## spherocobaltite (CoCO3), +1.5% [0001] uniaxial strain
r2SCAN meta-GGA results
net magnetic moment: 0.00 μB/atom

## Cr2Te3 (space group R-3)
GGA-PBE results
net magnetic moment: 1.21 μB/atom
measured: Cr2Te3 (P-31c): net moment = 0.8 μB/atom (from magnetisation measurements)

## KNa5NiO4 (space group Cc, #9)
r2SCAN meta-GGA results
net magnetic moment: 0.18 μB/atom

## Zn4VN4 (space group P-43m, #215), P = 2.5 GPa
GGA-PBEsol results
net magnetic moment: 0.11 μB/atom

## Na2MnNiF6 (space group R-3)
PBE+U results
net magnetic moment: 0.30 μB/atom

## V2W2SSe7 (space group P3m1, #156), constrained to the Nb2W2SSe7 lattice
GGA-PBE results
net magnetic moment: 0.15 μB/atom

## RbV2F7 (space group Cmmm, #65)
r2SCAN meta-GGA results
net magnetic moment: 0.00 μB/atom

## MnSbO3F (space group P2_1/c, #14)
PBE+U results
net magnetic moment: 0.00 μB/atom

## FeCoF4 (space group Cmmm), -2.4% uniaxial strain along [010], other dimensions held
GGA-PBE results
net magnetic moment: 0.22 μB/atom

## rock-salt NdSe (space group Fm-3m, #225)
r2SCAN meta-GGA results
net magnetic moment: 1.81 μB/atom

## ScFeGe (space group P-62m, #189)
GGA-PBEsol results
net magnetic moment: 0.51 μB/atom

## Mo4NiP (space group P4/mcc)
GGA-PBE results
net magnetic moment: 0.00 μB/atom